Compound & Symmetry & System & measured & Method & Result \\
\hline
AlTa$_{3}$C$_{2}$ MAX phase & - & (0001) biaxial strain, ε = +1.2% & unstrained AlTa3C2 (P63/mmc): volume 13.18 Å³/atom (293 K, diffraction) & MACE-MPA-0 (machine-learned potential) & cell volume per atom 13.3 Å^3/atom \\
NbTaHfC$_{3}$ & P3m1, trigonal & -3% strain applied along the [0001] axis & - & MACE-MPA-0 (machine-learned potential) & strain-induced change in total energy 16.03 meV/atom; σ (uniaxial, tension positive) -14.60 GPa \\